Task: estimate the r2SCAN result for NbCuBa2O6(111) surface (Fm-3m, No. 225).
Answer: surface energy per unit area 1.03 J m-2

Task: estimate the HSE06 result for GaInCa2O5 (Ima2, No. 46).
Answer: calculated band gap Eg 3.11 eV

Task: estimate the HSE06 result for magnesium orthotitanate (Mg2TiO4) (P4122, No. 91).
Answer: magnetic moment per atom 0.00 μB/atom

Task: estimate the r2SCAN result for BiAlO3 (I4/m).
Answer: ΔHf -2.29 eV/atom

Task: estimate the r2SCAN result for LaN2(111) surface (C2/c, No. 15) (remark: on (111), next to La and N).
Answer: r²SCAN barrier height Eb for dissociative chemisorption of gaseous H2 0.31 eV, Ea(H2* dissociation, r2SCAN) 0.44 eV, ETS for H2 dissociation in r2SCAN 0.31 eV and E_ads(dissociated H2, adjacent fragments, r2SCAN) -0.07 eV

Task: estimate the r2SCAN result for SrCu9Al4 (R-3m).
Answer: ΔHf -0.17 eV/atom

Q: What does r2SCAN give for Pb3Pd5(30-1) surface (C2/c, No. 15)?
A: The WF is 4.40 eV.

Task: estimate the revTPSS result for AgIrMn2 (P4/mmm, No. 123).
Answer: V/N 14.2 Å³/atom

Measurements on PdNa2C2 (P-3m1) find a smallest direct gap of 2.09 eV (powder, diffuse reflectance).
Task: estimate the HSE06 result for PdNa2C2 (P-3m1, No. 164).
Answer: calculated Eg^dir 1.73 eV and bandgap calculated with spin–orbit coupling (SOC) 1.48 eV

Q: What does HSE06 give for Bi2Mg5Te2 (P-4m2, No. 115)?
A: The calculated Eg^dir is 1.32 eV and the bandgap calculated with spin–orbit coupling (SOC) is 0.76 eV.

Task: estimate the the study of adsorption in HSE06+D4 (starting from r2SCAN's structures) result for Ti2HfBa3O9(01-12) surface (P-3m1, No. 164) (slab: large).
Answer: CO adsorption energy (HSE06+D4) -0.44 eV

Task: estimate the r2SCAN result for Lu15In4HfN20H (R3m).
Answer: V/N 12.8 Å³/atom